Simulation summary

We ran PBE on monoclinic InGa3Al2P6 (Pm) (+0.5% uniaxial strain along [010]) and found that its lattice constant a is 5.558 Å, its b lattice parameter is 3.961 Å, its cell length c is 11.85 Å, its theoretical density is 3.587 g/cc, its nearest-neighbor distance averaged over all atoms is 2.397 Å and its smallest first-neighbour distance of indium is 2.531 Å. We ran PBE on tetragonal BST50 (P4/mmm) (-1.5% uniaxial strain along [001]) and found that its lattice constant a is 3.998 Å, its cell length c is 7.841 Å, its theoretical density is 5.522 g/cc, its nearest-neighbor distance averaged over all atoms is 2.136 Å, its smallest first-neighbour distance of barium is 2.827 Å and its first-shell Ba bond distance (max.) is 2.841 Å. We ran PBEsol on monoclinic SnSi3O8 (C2) (-2.4% biaxial strain in the (001) plane) and found that its lattice constant a is 7.046 Å, its b lattice parameter is 7.009 Å, its cell length c is 7.246 Å, its theoretical density is 3.072 g/cc, its nearest-neighbor distance averaged over all atoms is 1.653 Å and its smallest first-neighbour distance of tin is 1.941 Å. We ran PBE on triclinic Bi3SbO7 (P-1) and found that its lattice constant a is 6.706 Å, its b lattice parameter is 7.048 Å, its cell length c is 7.713 Å, its theoretical density is 8.406 g/cc and its nearest-neighbor distance averaged over all atoms is 2.094 Å. Measurements on it find a = 6.604, b = 7.015, c = 7.605 Å (295 K, synchrotron and neutron powder diffraction, on the paper's own axes). We ran PBE on orthorhombic Zn2CdO3 (Cmc2_1) (+2% biaxial strain in the (001) plane) and found that its lattice constant a is 10.44 Å, its b lattice parameter is 6.020 Å, its cell length c is 5.298 Å, its theoretical density is 5.809 g/cc, its nearest-neighbor distance averaged over all atoms is 2.048 Å and its smallest first-neighbour distance of oxygen is 2.008 Å. When Ga2Al2SbAs3 (Cm) is calculated with PBE, the lattice constant a is 13.74 Å, the b lattice parameter is 4.143 Å, the cell length c is 7.173 Å, the theoretical density is 4.461 g/cc, the nearest-neighbor distance averaged over all atoms is 2.507 Å and the conventional unit cell angle β is 100.0 deg. We ran PBEsol on L21 Ni2ZnGe and found that its lattice constant a is 5.728 Å, its theoretical density is 9.027 g/cc, its nearest-neighbor distance averaged over all atoms is 2.480 Å, its smallest first-neighbour distance of germanium is 2.480 Å and its first-shell Ge bond distance (max.) is 2.480 Å. We ran PBEsol on monoclinic GeSSe (C2) and found that its lattice constant a is 8.033 Å, its b lattice parameter is 9.327 Å, its cell length c is 5.583 Å, its theoretical density is 4.053 g/cc and its nearest-neighbor distance averaged over all atoms is 2.287 Å. Experiment gives GeSSe (α) a density of 4 g/cm³. We ran PBEsol on alpha-lead(II) fluoride (Pnma) and found that its lattice constant a is 6.398 Å, its b lattice parameter is 3.861 Å, its cell length c is 7.651 Å, its theoretical density is 8.617 g/cc, its nearest-neighbor distance averaged over all atoms is 2.438 Å and its minimum Pb–neighbor distance d_min is 2.429 Å. Experimentally, PbF2 (Pnma) has a = 6.447, b = 3.902, c = 7.651 Å (cotunnite (alpha), powder, 300 K, Pnma setting, x-ray diffraction, on the paper's own axes) and a density of 8.24 g/cm³ (α, orthorhombic). We ran r2SCAN on HfTa4W2C7 (R3m) (+0.75% biaxial strain in the (0001) plane) and found that its lattice constant a is 3.177 Å, its cell length c is 53.69 Å, its theoretical density is 14.37 g/cc, its nearest-neighbor distance averaged over all atoms is 2.226 Å, its smallest first-neighbour distance of hafnium is 2.285 Å and its first-shell Hf bond distance (max.) is 2.286 Å. We ran r2SCAN on tetragonal Y2VPO8 (I-4m2) and found that its lattice constant a is 7.026 Å, its cell length c is 6.161 Å, its theoretical density is 4.234 g/cc, its nearest-neighbor distance averaged over all atoms is 1.739 Å, its smallest first-neighbour distance of phosphorus is 1.545 Å and its first-shell P bond distance (max.) is 1.545 Å. When orthorhombic Ni3Ag3GaBi (Pmm2) (at 10 GPa) is calculated with PBEsol, the lattice constant a is 4.323 Å, the b lattice parameter is 5.535 Å, the cell length c is 4.774 Å, the theoretical density is 11.31 g/cc, the nearest-neighbor distance averaged over all atoms is 2.596 Å and the smallest first-neighbour distance of silver is 2.587 Å. We ran PBE on SnPb5Si2 (P3m1) (at 3 GPa) and found that its lattice constant a is 4.524 Å, its cell length c is 15.17 Å, its theoretical density is 7.481 g/cc, its nearest-neighbor distance averaged over all atoms is 2.694 Å, its smallest first-neighbour distance of lead is 2.728 Å and its first-shell Pb bond distance (max.) is 2.987 Å. When orthorhombic Rb2PbO3 (Cmcm) is calculated with PBEsol, the lattice constant a is 10.78 Å, the b lattice parameter is 7.471 Å, the cell length c is 6.027 Å, the theoretical density is 5.830 g/cc, the nearest-neighbor distance averaged over all atoms is 2.318 Å and the smallest first-neighbour distance of lead is 2.031 Å. When Rb2PbO3 (Pnma) is measured, the density is 5.84 g/cm³ (single crystal, X-ray density, X-ray diffraction). When orthorhombic Pd4Ge2Si3 (Amm2) is calculated with r2SCAN, the lattice constant a is 3.135 Å, the b lattice parameter is 10.44 Å, the cell length c is 8.693 Å, the theoretical density is 7.652 g/cc and the nearest-neighbor distance averaged over all atoms is 2.468 Å. We ran PBE+U on monoclinic K2Co3O4 (C2/c) and found that its lattice constant a is 14.94 Å, its b lattice parameter is 6.455 Å, its cell length c is 5.763 Å and its conventional unit cell angle β is 103.5 deg. When CsScV2O7 (Pmc21) is calculated with PBE+U, the lattice constant a is 10.75 Å, the b lattice parameter is 5.087 Å and the cell length c is 5.338 Å. When rhombohedral germanium selenide (R3m) (+2% biaxial strain in the (0001) plane) is calculated with PBEsol, the lattice constant a is 3.998 Å, the cell length c is 9.609 Å, the theoretical density is 5.679 g/cc, the nearest-neighbor distance averaged over all atoms is 2.703 Å, the smallest first-neighbour distance of germanium is 2.703 Å and the first-shell Ge bond distance (max.) is 2.924 Å. When unstrained GeSe (R3m) is measured, c = 10.01 Å (powder XRD). When unstrained GeSe (orthorhombic, Pnma) is measured, the density is 5.52 g/cm³. We ran PBEsol on cubic PZO (at 6 GPa) and found that its lattice constant a is 4.098 Å, its theoretical density is 8.360 g/cc, its nearest-neighbor distance averaged over all atoms is 2.219 Å, its smallest first-neighbour distance of zirconium is 2.049 Å, its first-shell Zr bond distance (max.) is 2.049 Å and its ΔV/V0 is -3.232 %. As measured, PbZrO3 (cubic perovskite, Pm-3m) at ambient pressure has a density of 7.9826 g/cm³ (520 K, X-ray density from lattice constant). As measured, PbZrO3 (cubic perovskite, paraelectric, Pm-3m) at ambient pressure has a = 4.16 Å (523 K). When orthorhombic CrFe2BAs (Cmcm) is calculated with PBE, the lattice constant a is 3.149 Å, the b lattice parameter is 9.391 Å and the cell length c is 7.795 Å. When hexagonal Cr3C2N (P-62m) (+0.8% biaxial strain in the (0001) plane) is calculated with PBE (remark: doubtful), the lattice constant a is 4.716 Å, the cell length c is 2.586 Å, the theoretical density is 6.468 g/cc, the nearest-neighbor distance averaged over all atoms is 2.032 Å, the smallest first-neighbour distance of chromium is 2.028 Å and the first-shell Cr bond distance (max.) is 2.039 Å. We ran PBEsol on orthorhombic Mg3ZnF8 (Cmmm) and found that its lattice constant a is 6.569 Å, its b lattice parameter is 6.587 Å, its cell length c is 6.152 Å, its theoretical density is 3.622 g/cc and its nearest-neighbor distance averaged over all atoms is 1.991 Å. We ran PBE on Ti2NbVSi4 (Pmmm) (+1.5% biaxial strain in the (001) plane) and found that its lattice constant a is 3.566 Å, its b lattice parameter is 4.464 Å, its cell length c is 7.420 Å, its theoretical density is 4.947 g/cc, its nearest-neighbor distance averaged over all atoms is 2.554 Å and its smallest first-neighbour distance of silicon is 2.517 Å. When Ga3Al2BN6 (Cm) is calculated with PBEsol, the lattice constant a is 11.23 Å, the b lattice parameter is 3.055 Å, the cell length c is 7.329 Å, the theoretical density is 4.906 g/cc, the nearest-neighbor distance averaged over all atoms is 1.796 Å and the conventional unit cell angle β is 105.4 deg.